DFT results

MgPb2Sn2Se5 (No. 160)
functional: vdW-DF
V/N: 29 Å³ per atom

AlSc3O6 (No. 146)
functional: GGA-PBEsol
V/N: 11 Å³ per atom

VCuSe2 (No. 186)
functional: r²SCAN
V/N: 17 Å³ per atom

Rb3KSe2 (No. 115)
functional: PET-OMat-S (machine-learned potential)
V/N: 43 Å³ per atom

Ba2SSe (No. 166)
functional: r2SCAN-L
V/N: 34 Å³ per atom

Sb4Se4BrCl3 (No. 156), uniaxial strain ε = -2.4% along [1-100]
functional: r2SCAN+D3(BJ)
V/N: 28 Å³ per atom

Ga2STe2 (Imm2)
functional: GGA-PBEsol
V/N: 28 Å³ per atom

Nb6RhAu (No. 200)
functional: SevenNet-l3i5 (machine-learned potential)
V/N: 18 Å³ per atom

Li2AgAsS4 (No. 121), biaxially strained by +3% in the (100) plane
functional: r²SCAN
V/N: 21 Å³ per atom

CdBeSe2 (No. 122)
functional: PET-OMAD-S (machine-learned potential)
V/N: 22 Å³ per atom

WO3 (No. 113)
functional: AM05
V/N: 14 Å³ per atom
experimental value: WO3 (P21/c): volume = 13.22 Å³/atom (diffraction)

Sr2CN2BrI (No. 8)
functional: PET-MAD-S 1.6 (machine-learned potential)
V/N: 26 Å³ per atom